formula; space group; system; lab value; functional; remark; result
CdAsP; I212121; -; -; DFT-PBEsol; -; calculated energy band gap 0.47 eV
ordered PbS₀.₂Se₀.₆Te₀.₂; I4mm; uniaxially strained by -1.5% along [001]; -; GFN1-xTB (tight binding); -; softest optical mode frequency at q = 0 (negative if unstable) -79.95 cm-1
BaCuSi₂; R3̄m; -; -; DFT-PBEsol; -; formation energy -0.33 eV/atom
Cu₂HgSe₂SnTe₂; Fmm2; -; -; PET-OMAD-S (machine-learned potential); -; cell volume per atom 26.8 Å³ per atom
BaO₆Pb₂Ru; R3̄; using the CaRuPb₂O₆ cell parameters; -; DFT-r2SCAN; without LO-TO splitting; top zone-centre optical mode 747 cm-1
HgAl4As4Se; R3m; -; -; PET-OMat-S (machine-learned potential); -; formation energy -0.43 eV/atom
Al₄AsIn₂P₅; P3m1; -; -; PBEsol+D3(BJ); doubtful: it includes the strain energy of another functional's geometry; formation energy -0.35 eV/atom
ordered Mg₀.₇₅Zn₀.₂₅Se; Cm; -; -; PBEsol+U; -; electron effective mass 0.17 m_0
W6RhNi; Pm-3; -; -; DFT-HSE06; -; calculated energy band gap 0.00 eV
PbSTe; P6₃mc; -; -; HSEsol; -; calculated energy band gap 0.00 eV
AuLaSi₂; R3̄m; using the LaRhSi₂ cell parameters; -; DFT-HSE06; -; calculated energy band gap 0.00 eV
Ruddlesden-Popper barium orthostannate; I4/mmm; uniaxially strained by +1% along [110]; unstrained Ba2SnO4 (I4/mmm): volume = 16.17 Å³/atom (diffraction); DFT-r2SCAN; -; cell volume per atom 16.5 Å³ per atom
MoNbTa₂; Fm3̄m; -; -; DFT-HSE06; doubtful: it includes the strain energy of another functional's geometry; formation energy -0.08 eV/atom
AgBaLaS₃; Cmcm; -; -; DFT-PBEsol; -; "harmonic average of the effective mass of holes over crystal directions 0.574 m_0; G_H 14.40 GPa; Young's modulus (Voigt–Reuss–Hill average) 39.41 GPa; isotropic Poisson ratio (VRH) 0.368; polycrystalline P-wave velocity 3.615 km/s"
Cu₄Ti₃; I4/mmm; +2% biaxial strain in (001), no Poisson relaxation; unstrained Cu4Ti3 (I4/mmm): ordered moment = 0.17 μB (single crystal, for Ti, 5 K, single-crystal neutron diffraction); DFT-HSE06; -; "electronic density of states near the Fermi level (within about 0.2 eV) 0.318 states/eV per atom; spin polarisation of the electronic states near the Fermi level -4.55 %; highest spin moment of any atom 0.584 μB; strain energy 10.58 meV atom⁻¹; avg. in-plane stress (+ = tension) 5.717 GPa"
MgGaInSe2Te2; C2; -; -; DFT-r2SCAN; -; mean bond length between the In site and its 4 nearest neighbours 2.706 Å
Bi3S3O2; I4/mmm; +1.6% biaxial strain in the (001) plane; -; DSH; -; calculated minimum direct energy gap 0.794 eV
AuS2I; C2221; -; -; r2SCAN+D4; -; formation energy -0.15 eV/atom
Sc2GaAl2N5; R-3m; -; -; PET-MAD-S 1.6 (machine-learned potential); doubtful: the k-mesh, or the interpolation on it, may be too coarse; "average κ_L at 300 K 9.403 W/mK; κ_ph ∥ c at 300 K 6.337 W/mK; κ_l,avg (300 K, no isotope scattering) 9.425 W/mK"
BiO₅P; C2/c; -; -; TM; -; formation energy -1.52 eV/atom
Ba2PtO4; Pbam; -; -; vdW-DF-cx; -; formation energy -2.09 eV/atom
ordered Sc₀.₅Ga₀.₂₅Al₀.₂₅N; P2/m; under uniaxial strain of +2% in the [100] direction, other dimensions fixed; -; DFT-HSE06; -; calculated minimum direct energy gap 2.349 eV
AgCoNi; I4mm; -; -; PBEsol+DMFT; -; "long-time d-shell moment in the paramagnet (maximum over sites) 1.484 μB; largest instantaneous d-shell magnetic moment 1.808 μB; quasiparticle mass enhancement 1/Z 5.413"
Zr3W; Immm; -; -; DFT-r2SCAN; -; "electronic density of states near the Fermi level (within about 0.2 eV) 0.969 states/eV per atom; avg. Fermi velocity v_F 3.881 10⁵ m/s; Drude plasma energy ħω_p averaged over directions 4.706 eV; orientation-averaged ρλ product 10.71 10⁻¹⁶ Ω m²"
GaSnY₆Zn₄; C2/m; -; -; vdW-DF-cx; -; electronic density of states near the Fermi level (within about 0.4 eV) 0.701 states/eV per atom
SrTiF6; Fm-3m; on the lattice of SrSnF6; -; HSE06+BSE; -; "ground-state direct-exciton binding energy 4.075 eV; lowest bright exciton energy 4.135 eV; n at 589 nm including e–h interaction 1.517"
NiCrF6; R-3; -; -; PBEsol+SOC; not the ground state; calculated energy band gap 0.00 eV
Cu₂PbSe₄Zn; I4̄; -; -; DFT-PBEsol; -; "softest optical mode frequency at q = 0 (negative if unstable) 55.72 cm-1; average κ_L at 300 K 4.930 W/mK; phonon thermal conductivity perpendicular to the c-axis at 300 K 4.977 W/mK; κ_ph ∥ c at 300 K 4.836 W/mK; κ_l,avg (300 K, no isotope scattering) 4.973 W/mK"
AlRh₂Zn; P4/mmm; -; -; vdW-DF2; without LO-TO splitting; top zone-centre optical mode 300 cm-1
AuCu; Pm3̄m; -; AuCu (tetra-auricupride, P4/mmm): density = 15.03 g/cm³; DFT-r2SCAN; -; "density ρ 14.92 g/cm³; mean nearest-neighbour (NN) spacing 2.661 Å; length of lattice vector a 3.072 Å; minimum nearest-neighbour distance for Au 2.661 Å"
Si₄TiW₅; P4/mmm; -; -; MACE-MPA-0 (machine-learned potential); without LO-TO splitting; top zone-centre optical mode 306 cm-1
TiYZr; P3m1; -; -; DFT-PBEsol; without LO-TO splitting; top zone-centre optical mode 200 cm-1